Ga2AlBN4 (P-42m), +1.5% biaxial strain in the (001) plane by DD-r²SCANH → calculated band gap 4.7 eV
hexagonal sodium antimonide (P63/mmc), at 2 GPa by hybrid DFT (HSE06) → calculated band gap 1.2 eV [expt.: Na3Sb (hexagonal, P63/mmc): band gap = 1.1 eV (n-type photocathode)]
trigonal KInO2 (P-3m1) by DD-r²SCANH → calculated band gap 4.9 eV
A15 V3Au (Pm-3n), on the lattice of V3Ga by hybrid DFT (HSE06) → calculated band gap 0.0 eV [expt.: unstrained V3Au (A15, Pm-3n): band gap = 0 eV (a metal, no gap)]
tetragonal W8Hg (I4/mmm), +3.6% uniaxial strain along [001], other dimensions held by HISS → calculated band gap 0.0 eV
GeS2 (P42/nmc) by DD-RSH-CAM → calculated band gap 2.8 eV [expt.: GeS2 (amorphous): optical gap = 3.15 eV]
tetragonal Zr2TiAu (P4/mmm), +1.6% biaxial strain in the (100) plane by DFT (r2SCAN) → calculated band gap 0.0 eV
M'-lutetium tantalate, +2.4% biaxial strain in the (100) plane, other dimensions held by DD-RSH-CAM → calculated band gap 7.1 eV
orthorhombic TiPdCu2 (Pmmn) by vdW-DF-C09 → calculated band gap 0.0 eV
rhombohedral mercury oxide (R3m), on the lattice of CdO by hybrid DFT (HSE06) → calculated band gap 0.0 eV [expt.: unstrained HgO (Pnma): band gap = 2.2 eV (at an unstated temperature)]
trigonal ordered Si0.5Ge0.5 (P3m1) by hybrid DFT (HSE06) → calculated band gap 1.0 eV [expt.: Si0.5Ge0.5 (alloy, amorphous): optical gap = 1.45 eV (film, hydrogenated a-Si,Ge:H, about 50 at.% Ge, glow discharge, Tauc plot)]
orthorhombic indium vanadate, +1.5% biaxial strain in the (100) plane, other dimensions held by hybrid DFT (HSE06) → calculated band gap 4.7 eV
stannite Cu2HgGeS4 (I-42m), +1.12% shear strain between [001] and [110] by HSE12s+SOC → calculated band gap 1.5 eV [expt.: unstrained Cu2HgGeS4 (high-temperature orthorhombic, Pmn21): band gap = 1.6 eV]
orthorhombic Rb2PdF3Br (Amm2) by optB88-vdW → calculated band gap 1.1 eV
SrLi2GeS2Se2 (C2), +2% biaxial strain in the (001) plane, other dimensions held by hybrid DFT (HSE06) → calculated band gap 2.6 eV
half-Heusler HfPtGe (F-43m), +2.4% biaxial strain in the (111) plane, other dimensions held by B3PW91 → calculated band gap 1.7 eV